First-principles data

ZnCN2 (zinc cyanamide) in P4_2/mmc, #131 by r2SCAN → mean atomic volume 13 Å³/atom [experiment: ZnCN2 (I-42d): volume 13.16 Å³/atom (293 K, diffraction)]
(10-11)-oriented Ga4BaO7 surface in P6_3/m, #176 by r2SCAN → surface energy γ 1.2 J/m2
Pd2HfGa in P63/mmc by PBEsol → shear modulus 58 GPa, modulus of elasticity 156 GPa
La5V2O12 in C2 by r2SCAN+U (remark: the magnetic order is undecided) → total magnetic moment per atom 0.1 μB/atom
Be2TeSe in Pna21 by HSE06 → total magnetic moment per atom 0.0 μB/atom
Y2O2(O2) in C2/m by r2SCAN+rVV10 → heat of formation -3.3 eV/atom
(110)-oriented IrScTe surface in F-43m, #216 by r2SCAN → WF 3.6 eV
(001)-oriented GaZn7CdLiSe2S8 surface in P2_1, #4 by r2SCAN → ionisation energy I at the semilocal level 5.96 eV, semi-local DFT electron affinity (EA) 4.17 eV
Cu2Ba3O5 in Immm, #71 by r2SCAN → total magnetic moment per atom 0.0 μB/atom
thiospinel CoNi2S4 in Fd-3m, #227 by r2SCAN → crystallographic density Dx 4.71 g/cc, decomposition energy (negative if stable) 38 meV atom⁻¹, cohesive energy per atom 4.18 eV/atom, density of states at the Fermi level 0.39 per eV per atom
SrTa2O6 (strontium metatantalate) in Fm-3m, #225 by HSE06 → computed energy gap 3.8 eV [experiment: SrTa2O6 (phase not stated): band gap 4.4 eV (powder)]
TlRhO4H2 in P2_1, #4 by r2SCAN+rVV10 → mean atomic volume 10 Å³/atom
ThMg2Te4 in Pnma, #62 by the study of doping limits (r2SCAN+rVV10, against HSE06's band edges) → n-type Fermi-level pinning position below the conduction band edge -0.47 eV
PbPdTe2F2 in R-3m by r2SCAN → total magnetic moment per atom 0.0 μB/atom
Co5As in P4/mmm by r2SCAN → heat of formation 0.1 eV/atom
VAg3S4 in P-43m, #215 by r2SCAN → heat of formation -0.5 eV/atom
La2CaO2 in I4/mmm, #139 by r2SCAN → total magnetic moment per atom 0.2 μB/atom
GeSb2O7 in C2/c, #15 by r2SCAN → total magnetic moment per atom 0.0 μB/atom
Ba2In2Te3 in I213 by r2SCAN+rVV10 → heat of formation -1.2 eV/atom
Cu2ZnSiSe4 (copper zinc silicon selenide) in I-4, #82 by r2SCAN → mean atomic volume 21 Å³/atom
AgNaSiS3 in C222_1, #20 by HSE06 → computed energy gap 3.2 eV
CuK5Sb2 in R-3m, #166 by r2SCAN+rVV10 → mean atomic volume 35 Å³/atom
CaRh3Ga2 in P6/mmm, (30-31) surface by PBEsol → surface energy γ 1.6 J/m2
LaAl3C3 in Pnma by r2SCAN → mean atomic volume 13 Å³/atom
Zr28CsSe30 in Pmm2, #25 by r2SCAN → crystallographic density Dx 6.67 g/cc, decomposition energy (negative if stable) 17 meV atom⁻¹, cohesive energy per atom 5.55 eV/atom, density of states at the Fermi level 0.14 per eV per atom
HfTe in R-3m, #166 by r2SCAN+rVV10 → computed energy gap 0.0 eV
Rh4ThAc3 in Pmm2, #25 by r2SCAN → heat of formation -0.8 eV/atom
NbThC2 in R-3m, #166 by r2SCAN → mean atomic volume 15 Å³/atom
SnCs2F4 in Cmcm, #63 by r2SCAN → mean atomic volume 26 Å³/atom
CdAs2O6 (cadmium metaarsenate) in P-31m, #162 by HISS → HISS-predicted energy gap 5.29 eV, computed excess of the smallest direct bandgap over the fundamental bandgap at the HISS level 0.56 eV
Na3Nb3MoO12 in R-3 by r2SCAN → heat of formation -2.6 eV/atom
(001)-oriented CuSm2CsSe4 surface in Cmcm, #63 by r2SCAN+rVV10 → surface energy γ 0.5 J/m2